Simulation summary

When Sc3BiN [Pm-3m] is calculated with HSE06, the bulk modulus K is 109 GPa. When Zn3Se2Te [I-4m2] is calculated with PBEsol (remark: doubtful), the mean electronic dielectric constant ε$_∞$ is 8.155 and the static refractive index n(0) averaged over directions is 2.856. We ran r²SCAN+D3(BJ) on MoSe$_2$ [P-6m2] (at 2 GPa) and found that its electron effective mass m* is 0.56 mₑ. As measured, MoSe2 (1H monolayer, P63/mmc) has an electron mass of 0.8 m_e (monolayer, temperature dependence of Shubnikov-de Haas oscillation amplitude). We ran r2SCAN on ZnCd3S4 [Pm] and found that its direction-averaged hole mass m$_h$ (harmonic mean) is 0.463 mₑ and its median photon energy of the optical transitions is 6.340 eV. We ran HISS on AsGa$_2$P [Cm] (+3% biaxial strain in the (010) plane) and found that its calculated minimum direct band gap is 1.762 eV. Measurements on GaP0.5As0.5 (alloy, F-43m) find a smallest direct gap of 2.04 eV (polycrystal, 1e+17 carriers per cm³, 300 K, electroreflectance). We ran r2SCAN on Ag$_2$CuInS$_4$ [I-42m] (+1.6% biaxial strain in the (001) plane, other dimensions held) and found that its energy difference ΔE with respect to the unstrained lattice is 4.435 meV per atom and its avg. in-plane stress (+ = tension) is 1.588 GPa. When C$_{12}$H$_{14}$N$_4$O$_6$Zn [P-1] (at 0.5 GPa) is calculated with PET-OMAD-S+D3(BJ) (machine-learned potential), the lowest zone-center optical phonon frequency (negative if imaginary) is 38.63 cm⁻¹. We ran PET-MAD-S 1.6 (machine-learned potential) on Ag6BiSbTe4Se4 [P1] and found that its formation energy from the elements is -0.08 eV per atom.